| compound | space group | case | method | net magnetization [μB/atom] | experiment |
|---|---|---|---|---|---|
| FeCoPtNi | Pmm2 | -0.8% uniaxial strain along [010] | PBE | 1.37 | unstrained FeCoPtNi (alloy, Fm-3m): saturation moment per atom 1.452 μB (50 K, isothermal magnetization) |
| Ba₂Co₂In | C2 | - | PBE | 0.00 | - |
| Sr₂TiCrO₆ | P4/mmm | -2.25% biaxial strain in the (001) plane, other dimensions held | PBE | 0.20 | - |
| barium manganite | R3m | +4.5% biaxial strain in the (0001) plane | r²SCAN | 0.20 | - |